Calculated properties

In experiments on Ba3MnNb2O9 (P-3m1), the ordered moment is 4.91 μB (for Mn, 1.5 K, neutron powder diffraction). Calculations on Ba3MnNb2O9 [P-3m1, No. 164] with WC yield a largest single-site spin moment (m_max) of 4.372 Bohr magnetons.
Calculations on the AmCl3 (10-10) surface [P63/m, No. 176] (d_slab = 12.7 Å) with r2SCAN meta-GGA yield a largest single-site spin moment (m_max) of 6.029 Bohr magnetons.
Calculations on Co replacing Fe (CoFe) in Ba3NbFe2O9 [P-3m1, No. 164] (on 1 of 4 sublattice sites) with r2SCAN meta-GGA yield a largest single-site spin moment (m_max) of 3.667 Bohr magnetons.
Calculations on the (001) surface of LiMnF4 [P21/c] (13.1 Å film) with LDA+U yield a largest single-site spin moment (m_max) of 3.718 Bohr magnetons.
Calculations on the Mn2Sn3O8 (100) surface [C2/m, No. 12] (d_slab = 10.0 Å) with WC yield a largest single-site spin moment (m_max) of 4.600 Bohr magnetons.
Calculations on the MnSbSe2Br (001) surface [Pnma, No. 62] (d_slab = 12.7 Å) with DFT-LDA (remark: not the ground state) yield a largest single-site spin moment (m_max) of 4.532 Bohr magnetons.
Calculations on Mg2MnBr6 [P-31m, No. 162] with DFT (PBEsol) yield a largest single-site spin moment (m_max) of 4.350 Bohr magnetons.
With r2SCAN+rVV10, we obtain for a neutral Zr-on-Bi antisite (ZrBi) (site 2 of 2) in CaBi2ZrO6 [R3, No. 146] (30-atom simulation cell) (remark: doubtful: differences from other cells or methods may come from unequal k-meshes, smearings or other settings) a largest single-site spin moment (m_max) of 0.194 Bohr magnetons.